At the DFT (PBEsol) level, ordered Ga0.8Al0.2N [#160] (+1.12% shear strain between [1-100] and [0001]) shows a mean distance to the closest neighbouring atom of 1.927 Å, a shortest Al–X distance (X in the first shell) of 1.889 Å and a distance from aluminum to the furthest atom in its first coordination sphere of 1.922 Å.

According to DFT (r2SCAN), CaCo2O4 [#59] (remark: doubtful) has an electron band mass of 1.11 m_0.

At the PBE+D3(BJ) level, TiSn2S6 [P-3m1] (-1.6% biaxial strain in the (0001) plane) shows an atomic volume of 20.7 Å³/atom.

According to SevenNet-0 (machine-learned potential), NaCl-type rubidium iodide has an atomic volume of 52.4 Å³/atom. Experimentally, it has a volume of 49.47 Å³/atom (diffraction).

At the DFT (r2SCAN) level, AuCu3-type ThSn3 shows a density of 9.140 g cm⁻³, a mean distance to the closest neighbouring atom of 3.355 Å, a unit cell dimension a of 4.745 Å and an average distance from the Sn site to its 12 nearest neighbors of 3.355 Å. In experiments on it, the density is 9.3 g/cm³ (L12, 298 K, X-ray powder diffraction) and a = 4.718 Å (compiled from Ferro).

At the DFT (PBE) level, Fe5Ni [R-3m] (+1.6% biaxial strain in the (11-20) plane) shows a total magnetic moment per atom of 2.30 μB per atom.

According to DFT (PBEsol), ordered Hf0.5Zr0.5O2 [#11] has a calculated Eg^dir of 4.263 eV.

According to PET-OMAD-S (machine-learned potential), marcasite iron ditelluride [#58] has a Voigt–Reuss–Hill shear modulus of 66.20 GPa, an E_VRH of 163.5 GPa, a Poisson's ratio νH in the Hill approximation of 0.235, a longitudinal acoustic velocity (polycrystalline average) of 4.784 km/s, an aggregate shear-wave velocity VS of 2.816 km/s and a θD from the mean sound velocity of 338.8 K.